Simulation summary

Within vdW-DF, HAsTe3 [R-3] (pressurized to 0.5 GPa) is found to have a volume of 26.3 Å³/atom.
Al2SnWO8 [Cm] (+1.12% shear strain between [100] and [010]) was studied in HSE06@PBE, where its computed band gap equals 3.82 eV.
An atomically thin sheet of ordered Cd0.5Hg0.5Br2 (fixed CdHgCl4 cell) was studied in DFT (PBE), where its computed band gap equals 2.18 eV.
Heusler Co2MnSi was studied in DFT (PBE), where its volume equals 11.1 Å³/atom. As measured, it has a volume of 11.09 Å³/atom (diffraction).
ZrSiO4 [P21/c] (on the lattice of GeSiO4) was studied in DFT (PBEsol) (remark: without LO-TO splitting), where its highest zone-center phonon frequency equals 1030 cm-1. Experimentally, unstrained ZrSiO4 (zircon, tetragonal, I41/amd) has a highest zone-centre phonon of 1008 cm⁻¹ (Raman spectroscopy).
ordered Mg0.75Zn0.25O [Pm-3m] (pressurized to 15 GPa) was studied in DFT-LDA, where its static dielectric constant equals 9.9.
Within DFT (PBE), the indium gallium aluminum arsenide InGa2Al2As5 [Cm] is found to have a mean electron effective mass of 0.04 m_e.
Within PET-OMat-S (machine-learned potential), Zn2SeTe [P3m1] is found to have a shear modulus (Hill average) of 22.56 GPa, a Young's modulus (Hill average) of 58.28 GPa, an elastic constant C11 of 79.08 GPa, an elastic constant C12 of 35.62 GPa, an elastic constant C13 of 23.85 GPa and an elastic constant C33 of 94.56 GPa.
Within PET-OMAD-S (machine-learned potential), ordered Sn0.2Si0.8C [Cm] (uniaxial ε_[010] = +1%, ε_⊥ = 0) is found to have an energy relative to the unstrained cell of 1.410 meV/atom and a uniaxial stress, positive in tension of 3.972 GPa.
In8TeSSe6 [Cm] (biaxial ε_∥ = -0.8%, (100) plane) was studied in r²SCAN+D3(BJ), where its volume equals 29.7 Å³/atom.
the zirconium molybdenum niobium nitride Zr2MoNb2N5 [R3m] was studied in DFT (PBEsol) (remark: doubtful), where its density of states within about 0.2 eV of the Fermi level equals 0.473 states/eV per atom.
Within DFT (PBEsol), TaTi3Si3Ge [Pm] is found to have a volume of 14.9 Å³/atom.
Within PET-OMat-S+D3(BJ) (machine-learned potential), SnPtS4 [P2/m] (-0.5% biaxial strain in the (100) plane) is found to have an energy relative to the unstrained cell of 0.529 meV/atom and a mean in-plane stress, positive in tension of -0.877 GPa.
the Nb-V-Ru compound Nb3V3Ru2 [R3m] was studied in DFT (PBE), where its density of states within about 0.2 eV of the Fermi level equals 0.662 states/eV per atom.
the tungsten vanadium oxide WVO4 [P2_1/c] (without spin polarization) was studied in DFT (PBE), where its lattice constant a equals 5.538 Å, its lattice constant b equals 4.808 Å, its lattice constant c equals 5.556 Å, its density equals 7.764 g/cm³ and its mean distance to the nearest neighbour equals 1.968 Å.
the Ba-Eu-Al compound Ba2Eu2Al5 [P6_3/mmc] was studied in PBE+U, where its net magnetic moment equals 1.68 μB/atom.